Calculated properties

According to PET-MAD-S 1.6+D3(BJ) (machine-learned potential), ZrO2 (zirconia) (space group P42/nmc, no. 137) ([001] axis strained uniaxially by -1%) has an average volume per atom of 11.1 Å³ per atom. In experiments on unstrained ZrO2 (P42/nmc), the volume is 11.16 Å³/atom (diffraction).
According to vdW-DF-cx, SrTe (strontium telluride) (space group P63/mmc, no. 194) ([11-20] axis strained uniaxially by -2.4%) has a computed Eg of 1.84 eV. Experimentally, unstrained SrTe (Fm-3m) has a smallest direct gap of 3.6 eV (optical spectroscopy).
According to PET-OMAD-S+D3(BJ) (machine-learned potential), Ba2La4SO7 (space group R3m, no. 160) (biaxial ε∥ = +4.5%, (0001) plane) (remark: without LO-TO splitting) has a highest phonon wavenumber at q = 0 (without LO–TO splitting) of 453 1/cm.
According to r2SCAN+D3(BJ), Ru4ZrGe3 (space group Im-3m) has a formation enthalpy of -0.43 eV/atom.
According to optB88-vdW, Pd3AgCu2 (space group P-3m1) has a formation enthalpy of -0.07 eV/atom.
At the rSCAN level, NaIBr2 (space group R-3m, no. 166) shows a computed min. direct gap of 1.493 eV.
According to GGA-PBEsol, HgZn2S2Se (space group Imm2, no. 44) has a lowest Γ-point phonon frequency excluding acoustic modes (imaginary reported as negative) of 32.29 1/cm.
At the GGA-PBEsol level, Li2NaZnF6 (space group I4/m, no. 87) shows an average volume per atom of 12.1 Å³ per atom.
At the N12 level, ZrPtNi4 (space group F-43m) (at 2.5 GPa) shows an average DOS within approximately ±0.2 eV of the Fermi level of 0.984 states/eV per atom.
At the r²SCAN level, CaMg2P2O8 (space group P-3) (on the lattice of SrMg2P2O8) shows a static k value of 7.0.
At the r2SCAN+rVV10 level, Ca2NiPd (space group Immm, no. 71) shows an average volume per atom of 20.3 Å³ per atom.
According to GLLB-SC, SrCaSi (space group F-43m) (remark: doubtful) has a mh* (harmonic average over directions) of 0.718 mₑ.
At the HSE level, Cr8N (space group Fm-3m, no. 225) shows a computed Eg of 0.00 eV.
According to r²SCAN, LuIn3O4F4 (space group P1) has an electron effective mass m* of 0.33 mₑ.
At the HSE level, Li2Ga2S3Se (space group C2, no. 5) (strained +4.5% in shear between [001] and [010]) shows a computed Eg of 3.90 eV.
According to HSE, L12 AuNi3 has an average DOS within approximately ±0.2 eV of the Fermi level of 0.577 states/eV per atom, a spin polarization near the Fermi level of -73.59 % and a maximum site-projected spin moment of 0.883 Bohr magnetons.
At the HSE level, SrMg3O4 (space group Cmmm, no. 65) shows a computed Eg of 4.82 eV.
According to HSE, Ra2YBiO6 (space group C2/m, no. 12) has a computed min. direct gap of 3.646 eV.
According to r2SCAN+D3(BJ), InGa2AlP3Sb (space group Cm, no. 8) has an electron effective mass m* of 0.16 mₑ.
According to MACE-MPA-0 (machine-learned potential), hexagonal iron germanide (space group P6/mmm, no. 191) (biaxial ε∥ = +1.5%, (10-10) plane) has an E_strain of 4.931 meV/atom and an average in-plane stress (σxx + σyy)/2 (tensile > 0) of 3.551 GPa.
At the HSE level, Mg2HgSeTe2 (space group Cm, no. 8) (remark: without LO-TO splitting) shows a highest phonon wavenumber at q = 0 (without LO–TO splitting) of 276 1/cm.
According to CAM-B3LYP, YCuOSe (space group P4/nmm, no. 129) has a computed min. direct gap of 5.531 eV. Measurements on it find an optical gap of 2.58 eV (polycrystal, bulk).
At the PET-OMat-S (machine-learned potential) level, NbPd4 (space group I4/m, no. 87) (biaxial ε∥ = -1.5%, (001) plane) shows an E_strain of 3.544 meV/atom and an average in-plane stress (σxx + σyy)/2 (tensile > 0) of -2.523 GPa.
At the SOGGA11 level, AgCuZnSiS4 (space group I-4, no. 82) (remark: without LO-TO splitting) shows a highest phonon wavenumber at q = 0 (without LO–TO splitting) of 500 1/cm.
At the PBEsol+DMFT level, MgTiRhIn (space group F-43m) shows a largest long-lived d-shell local moment in the paramagnetic state of 0.074 Bohr magnetons and a maximum instantaneous local moment of a d shell of 1.679 Bohr magnetons.
According to GGA-PBEsol, Y2NiZn (space group Fm-3m) has an elastic modulus C44 of 36.00 GPa, a direction-averaged Drude plasma frequency of 4.071 eV, a directionally averaged resistivity–mean free path product of 14.91 10⁻¹⁶ Ω m², a Voigt-Reuss-Hill Poisson ratio ν_VRH of 0.304, a polycrystalline longitudinal sound velocity of 4.533 km s⁻¹ and a transverse elastic wave velocity in the polycrystal of 2.406 km s⁻¹.
According to LC-ωPBE, Pb6CdSe7 (space group I4/mmm, no. 139) has a computed min. direct gap of 4.768 eV.
According to r²SCAN, cubic potassium hexahydridosilicate has a lowest Γ-point phonon frequency excluding acoustic modes (imaginary reported as negative) of 132.2 1/cm.
According to vdW-DF3-opt2, BaCa2PSb (space group P4mm, no. 99) has a mh* (harmonic average over directions) of 1.172 mₑ.
At the GGA-PBEsol level, PbHg2TeSSe (space group P21, no. 4) shows an average distance from the Pb site to its 4 nearest neighbors of 2.941 angstrom.
According to AM05, Sc5Cr (space group Cmmm) (remark: not the ground state) has a computed Eg of 0.00 eV.
According to GGA-PBEsol, TiGe3C4 (space group P3m1, no. 156) has an electron effective mass m* of 0.68 mₑ.